According to PBE, RuPt4 (space group I4/mmm) (under biaxial strain of -0.75% in the (001) plane) has a lattice constant a of 2.747 Å, a lattice constant c of 20.05 Å, a density of 19.35 g/cm³, a mean distance to the nearest neighbour of 2.725 Å, a shortest distance from Pt to its first shell of neighbours of 2.711 Å and a longest distance from Pt to its first shell of neighbours of 2.849 Å. According to PET-MAD-S 1.6 (machine-learned potential), ordered Sn0.25Ge0.75Te (space group C2/m) (under uniaxial strain of -0.8% in the [001] direction) has an energy relative to the unstrained cell of 0.277 meV/atom and a uniaxial stress, positive in tension of -0.403 GPa. According to revPBE+D3(BJ), 1T-SnSe2 (space group P-3m1) (+1.5% uniaxial strain along [11-20]) (remark: without LO-TO splitting) has a highest zone-center phonon frequency of 238 cm⁻¹. According to PBE+D3(BJ), ordered HfS1.5Se0.5 (space group P3m1) (remark: without LO-TO splitting) has a highest zone-center phonon frequency of 326 cm⁻¹. According to PBEsol, a freestanding sheet of ZrVSe2Te2 (+1.6% in-plane biaxial strain) has a density of states within about 0.2 eV of the Fermi level of 0.588 states/eV per atom, a spin polarisation near the Fermi level of 71.73 %, a largest spin moment on one atom of 1.317 μB, an energy relative to the unstrained cell of 3.599 meV/atom and a mean in-plane stress, positive in tension of 0.961 N/m. At the EAM (force field) level, Fe2CoNi (space group P4/mmm) (remark: without LO-TO splitting) shows a highest zone-center phonon frequency of 278 cm⁻¹. At the GLLB-SC level, Ba2ScNbO6 (space group P4/mmm) shows a mean electron effective mass of 0.59 electron masses. At the SevenNet-l3i5 (machine-learned potential) level, CsRbSr2I6 (space group P4/mmm) (at 1 GPa) shows a volume of 50.5 Å³ per atom. At the GW (G0W0 from PBE) level, ordered Ga0.5Al0.5As0.25P0.75 (space group Fmm2) (under uniaxial strain of +2% in the [010] direction) shows a calculated band gap of 1.96 eV. At the Stillinger-Weber (force field) level, HgZnSe2 (space group R3m) shows a volume of 25.3 Å³ per atom. According to PET-OMat-S (machine-learned potential), MnCuGa2 (space group P4/mmm) has a volume of 13.5 Å³ per atom. According to optB88-vdW, ordered W0.75Mo0.25Se2 (space group Pmm2) (remark: doubtful) has a mean electron effective mass of 0.77 electron masses. According to MACE-MPA-0 (machine-learned potential), ordered Ge0.5Si2.5N4 (space group Pm) (under biaxial strain of +2.4% in the (010) plane) has a volume of 11.3 Å³ per atom. At the PET-OMat-S (machine-learned potential) level, anti-CdI2-type tantalum hemicarbide (under biaxial strain of -1% in the (0001) plane) shows a volume of 13.7 Å³ per atom. As measured, unstrained Ta2C (P-3m1) has a volume of 13.77 Å³/atom (293 K, diffraction). At the MACE-MPA-0 (machine-learned potential) level, ZrGeTiSiO8 (space group I-4m2) (at 10 GPa) shows a volume of 10.8 Å³ per atom. According to MS2, Sc2InP3 (space group P-6m2) has a density of states within about 0.2 eV of the Fermi level of 0.172 states/eV per atom. At the PBEsol level, hcp titanium shows a resistivity times mean free path, ρλ (mean over directions) of 11.34 10⁻¹⁶ Ω m², a resistivity times mean free path, ρλ (in the basal plane) of 12.35 10⁻¹⁶ Ω m², a resistivity times mean free path, ρλ (along c) of 9.750 10⁻¹⁶ Ω m², a Poisson's ratio (Hill average) of 0.334, a longitudinal speed of sound in a polycrystal of 6.116 km/s and a transverse speed of sound in a polycrystal of 3.056 km/s. Experiment gives it a Poisson's ratio of 0.31 (polycrystal, 298 K), a longitudinal speed of sound of 6.16 km/s (polycrystal) and a transverse speed of sound of 3125 m/s, or 3.125 km/s (298 K). At the HSEsol level, AuScSeTe (space group P3m1) (at 2 gigapascals) shows a calculated band gap of 0.63 eV. At the HSE06@PBE level, NaLiTaNbO6 (space group C2) (-1% biaxial strain in the (100) plane) shows a calculated smallest direct gap of 5.942 eV. At the PBE level, ScSi2NbO8 (space group I-4m2) shows a bulk modulus of 207 GPa. At the PBE level, ordered Ga0.8Al0.2As (space group I-4m2) shows a density of 4.775 g/cm³, a mean distance to the nearest neighbour of 2.485 Å, a lattice constant a of 4.063 Å, a lattice constant c of 28.67 Å and a mean distance from the As site to its 4 nearest neighbours of 2.486 Å. At the r²SCAN level, FeCoPd2 (space group Fm-3m) (remark: doubtful: it includes the strain energy of another functional's geometry) shows a formation energy of 0.10 eV per atom. At the LAK level, wüstite (ferrous oxide) shows a volume of 10.0 Å³ per atom. Experiment gives it a volume of 10.12 Å³/atom (298 K, diffraction). At the GLLB-SC level, Sc2AlIn3N6 (space group P1) (under biaxial strain of +1.5% in the (010) plane) shows a calculated smallest direct gap of 2.880 eV. At the PBEsol level, double perovskite Cs2NaBiF6 shows a hole mass (harmonic mean over directions) of 5.336 m_e. According to r2SCAN+rVV10, Mn2NiCu (space group R3m) has a density of states within about 0.2 eV of the Fermi level of 1.189 states/eV per atom and a mean Fermi velocity of 2.473 10⁵ m/s. At the PBEsol level, Mg2ZnO3 (space group P-3m1) (under uniaxial strain of -0.5% in the [0001] direction) shows a static dielectric constant of 13.7. At the r2SCAN+rVV10 level, anti-Ruddlesden-Popper Ca4Sb2O shows an elastic constant C33 of 99.09 GPa, an elastic constant C44 of 32.03 GPa, a Poisson's ratio (Hill average) of 0.221, a longitudinal speed of sound in a polycrystal of 5.185 km/s, a transverse speed of sound in a polycrystal of 3.104 km/s and an elastic Debye temperature of 348.7 K. According to rev-vdW-DF2, MoSnTe4 (space group P3m1) has a density of 7.068 g/cm³, a mean distance to the nearest neighbour of 2.868 Å, a lattice constant a of 3.804 Å, a lattice constant c of 13.60 Å and a mean distance from the Mo site to its 6 nearest neighbours of 2.785 Å. According to PET-OMat-S (machine-learned potential), fluorite calcium fluoride (under biaxial strain of -2% in the (001) plane) has an energy relative to the unstrained cell of 6.297 meV/atom and a mean in-plane stress, positive in tension of -3.685 GPa. At the GW (G0W0 from PBE) level, zinc-blende aluminium phosphide (space group F-43m) (uniaxial ε_[110] = -4.5%, ε_⊥ = 0) shows a calculated band gap of 1.93 eV. When unstrained AlP (F-43m) is measured, the band gap is 2.5 eV (0 K). At the PBE level, MnFePtNi9 (space group P4mm) shows a volume of 11.6 Å³ per atom.